{"compound": "CdSc2S4", "space_group": "#227", "system": "neutral S-site vacancy (VS)", "method": "r2SCAN", "total magnetic moment change ΔM upon vacancy formation [μB]": 0.00}
{"compound": "LaCu3", "space_group": "#62", "system": "(101)-oriented surface", "method": "RPBE", "RPBE ΔE_ads(*S) [eV]": -2.522}
{"compound": "Er2C2Te", "space_group": "#15", "method": "r²SCAN+rVV10", "mean atomic volume [Å^3/atom]": 19.2}
{"compound": "SrCu2O2", "space_group": "#141", "method": "r2SCAN", "clamped-ion dielectric permittivity ε(∞)": 5.56, "frequency of the softest optical mode at the Brillouin-zone center [cm⁻¹]": 57, "highest phonon frequency at Γ with the non-analytical term correction [cm⁻¹]": 653}
{"compound": "Na2UTe2O10", "space_group": "#12", "method": "r²SCAN+rVV10", "density [g/cm³]": 5.69, "energy relative to competing phases [meV per atom]": 36, "cohesive energy per atom [eV per atom]": 4.69}
{"compound": "Y3MgO", "space_group": "Pm-3m", "method": "r²SCAN+rVV10", "magnetization M [Bohr magnetons per atom]": 0.00}
{"compound": "Ba2Ni2Hg", "space_group": "#65", "method": "r2SCAN", "remark": "the magnetic order is undecided", "magnetization M [Bohr magnetons per atom]": 0.00}
{"compound": "BiAlTeO6", "space_group": "#149", "method": "PBEsol", "ΔHf [eV per atom]": -1.75}
{"compound": "VGe2", "space_group": "P6222", "system": "(10-10) surface", "method": "PBEsol", "surface energy γ [J/m²]": 1.63}
{"compound": "Sr2La2O5", "space_group": "#64", "system": "(110)-oriented surface", "method": "r2SCAN", "ionization energy [eV]": 4.42}
{"compound": "Pd5InAl2", "space_group": "#139", "system": "(101)-oriented surface", "method": "r2SCAN", "E_vac − EF [eV]": 4.50}
{"compound": "Nb8Rh", "space_group": "#139", "method": "r2SCAN", "density [g/cm³]": 8.95, "energy relative to competing phases [meV per atom]": -8, "cohesive energy per atom [eV per atom]": 6.48, "D(EF) [per eV per atom]": 0.78}
{"compound": "Ba3AlSb3", "space_group": "#64", "system": "start: r²SCAN", "method": "GW (G0W0 from r²SCAN)", "calculated VBM–CBM gap [eV]": 1.22}
{"compound": "Pb7In16SnO40", "space_group": "#42", "system": "(101)-oriented surface", "method": "r2SCAN", "surface energy γ [J/m²]": 0.76}
{"compound": "Sr3CaSi2O8", "space_group": "#15", "system": "(102)-oriented surface", "method": "r2SCAN", "surface energy γ [J/m²]": 1.10}
{"compound": "Zr5ZnSb3", "space_group": "P63/mcm", "system": "(10-10) surface", "method": "r2SCAN", "E_vac − EF [eV]": 4.12}
{"compound": "TiBe8Sn7As12P4", "space_group": "#1", "system": "(011)-oriented surface", "method": "r2SCAN", "remark": "perhaps lowered by a distortion", "surface energy γ [J/m²]": 0.93}
{"compound": "stannite Cu2ZnSiTe4", "space_group": "#121", "system": "(001)-oriented surface", "method": "the study of adsorption in HSE06 (starting from r²SCAN's structures)", "adsorption energy E_ads of S at the HSE06 level [eV]": 0.73}
{"compound": "InSiSe3", "space_group": "#162", "system": "neutral Se-site vacancy (VSe), under selenium-rich conditions", "method": "r²SCAN+rVV10", "E_f [eV]": 2.50}
{"compound": "Ba3FeSbO7", "space_group": "Cmcm", "method": "r²SCAN+U", "ΔHf [eV per atom]": -2.54}
{"compound": "Tl2Mo2TeO9", "space_group": "C2/c", "method": "r²SCAN+rVV10", "modulus of rigidity [GPa]": 15, "Young's modulus (Y) [GPa]": 40}
{"compound": "TlGaSe2", "space_group": "#140", "method": "r²SCANh", "calculated minimum direct band gap [eV]": 1.26, "calculated band gap with SOC [eV]": 1.04, "density [g/cm³]": 6.74, "energy relative to competing phases [meV per atom]": 14, "experimental value": "density = 6.72 g/cm³ (TlSe type, high-pressure form II, directly measured density); TlGaSe2 (C2/c): band gap = 1.93 eV (indirect)"}
{"compound": "Y5Re2O12", "space_group": "C2/m", "method": "r2SCAN", "mean atomic volume [Å^3/atom]": 13.1}
{"compound": "Cu12As4S13 tennantite", "method": "r2SCAN", "ΔHf [eV per atom]": -0.29, "experimental value": "formation enthalpy = -674 kJ/mol (at 298 K, by electromotive force measurements)"}
{"compound": "C8O4Se2", "space_group": "#58", "method": "r²SCAN+rVV10", "bulk modulus B0 [GPa]": 16}
{"compound": "Cu3Al2", "space_group": "#166", "method": "r2SCAN", "magnetization M [Bohr magnetons per atom]": 0.00}
{"compound": "LuSF", "space_group": "#166", "method": "HSE06", "calculated VBM–CBM gap [eV]": 3.37}
{"compound": "CaSi2B2O8", "space_group": "#2", "method": "r2SCAN", "magnetization M [Bohr magnetons per atom]": 0.00}
{"compound": "AgCrSe2", "space_group": "R3m", "method": "r2SCAN", "density [g/cm³]": 6.23, "energy relative to competing phases [meV per atom]": -10, "cohesive energy per atom [eV per atom]": 3.43}
{"compound": "MgOsO4", "space_group": "#14", "method": "r2SCAN", "largest atomic magnetic moment [μB]": 0.68, "μ_0M_s [T]": 0.00, "absolute spin polarisation at the Fermi level [%]": 0.00, "energetic preference for ferromagnetism over the lowest-lying alternative ordering [meV per magnetic atom]": -55.5}
{"compound": "FeCo4Ga3", "space_group": "P4/mmm", "method": "r2SCAN", "mean atomic volume [Å^3/atom]": 11.6}
{"compound": "NaLi2LaBi2", "space_group": "#164", "system": "interstitial Ag atom (Ag_i)", "method": "the study of a defect (r²SCAN+rVV10, against HSE06's band edges)", "ΔEf of the defect at midgap under optimal growth conditions for its formation [eV]": 1.11, "midgap interstitial formation energy E_form relative to the elemental phase [eV]": 1.11}